DFT results

r²SCAN gives a dilute solid solution of silicon in orthorhombic Ta3W [#71] an enthalpy of dissolution per Si atom of -0.47 eV, an enthalpy of dissolution per Si atom at saturation of 1.45 eV and a Si-induced volume change per dopant atom of -2.4 Å^3.

HSE gives a neutral O monovacancy in triclinic Y4Zr3O12 [#1] a total magnetic moment difference (cell with one vacancy minus perfect cell) of 0.00 Bohr magnetons.

r²SCAN gives tetragonal Ni5Zn2Si [#139] an E_form of -0.3 eV/atom.

RPBE gives orthorhombic Mn11Pb8 (100) [#62] a RPBE ΔE_ads(*H) of -0.55 eV, a RPBE ΔE_ads(*S) of -2.33 eV and a RPBE adsorption energy difference E_ads(H) − E_ads(S) of 1.77 eV.

r²SCAN predicts that the (112) surface of ZrPtGa [Pnma] has a workfunction of 4.3 eV.

r2SCAN+U+rVV10 gives double perovskite Ba2NiMoO6 a crystal density of 6.72 g/cm³ and a formation energy ΔEcp relative to the most competing phases of -34 meV/atom.

r2SCAN+U, scaled to measurement predicts that rhombohedral Mg2GaSbO6 [#146] has a r2SCAN+U-derived photon energy of Mn(II) emission of 1.86 eV.

PBEsol ΔSCF, scaled to measurement predicts that YAP (YAlO3) has a position of the lowest-energy 4f-5d absorption band of trivalent cerium of 4.13 eV and a photon energy of Ce(III) 5d-4f luminescence of 3.63 eV.

r²SCAN gives hexagonal KNb3S6 [#187] a crystal density of 4.20 g/cm³, a formation energy ΔEcp relative to the most competing phases of 97 meV/atom, an atomization energy per atom of 5.05 eV/atom and a DOS at EF of 0.44 per eV per atom.

G0W0@r2SCAN predicts that Er4Zr3O12 [P-1] (start: r²SCAN) (remark: 4f levels left out) has a lowest direct Eg^QP (G0W0 from r2SCAN) of 6.56 eV and a G₀W₀/r²SCAN gap difference Eg(direct) − Eg(fundamental) of 0.12 eV.

r²SCAN predicts that orthorhombic Mg2HfIr3 [#65] has a V/N of 16 Å³ per atom.

DD-r2SCANH with spin-orbit coupling gives tetragonal CuInSnS4 [#95] a smallest vertical gap relative to the band gap Eg, both from DD-r2SCANH of 0.14 eV.

r²SCAN predicts that monoclinic Ag2TeO4 (001) [#15] (remark: may be polar) has a surface energy σ of 0.7 J m⁻².

r²SCAN predicts that orthorhombic La2Pd4Ga3 (130) [#64] has a workfunction of 3.4 eV.

r2SCAN+rVV10 gives tetragonal NaAg4F5 [#139] a crystal density of 6.51 g/cm³, a formation energy ΔEcp relative to the most competing phases of 32 meV/atom and an atomization energy per atom of 3.32 eV/atom.

r2SCAN+rVV10 predicts that tetragonal SrNi4As2 [#136] has a crystal density of 7.70 g/cm³, a formation energy ΔEcp relative to the most competing phases of 100 meV/atom, an atomization energy per atom of 4.41 eV/atom and a DOS at EF of 0.83 per eV per atom.